DFT results

Li3NbO4 [Pmn21]
functional: r2SCAN meta-GGA
volume: 11.2 Å³ per atom
experiment: Li3NbO4 (C2/m): volume 9.39 Å³/atom (20 K, diffraction)

orthorhombic InTlCs₄Sb₄ [Pnma, no. 62]
functional: r²SCAN+rVV10
volume: 44.3 Å³ per atom

tetragonal spinel Cu₂GeO₄
functional: r²SCAN+U
volume: 10.6 Å³ per atom

Be2GeS4 [P-42m]
functional: r2SCAN meta-GGA
volume: 17.3 Å³ per atom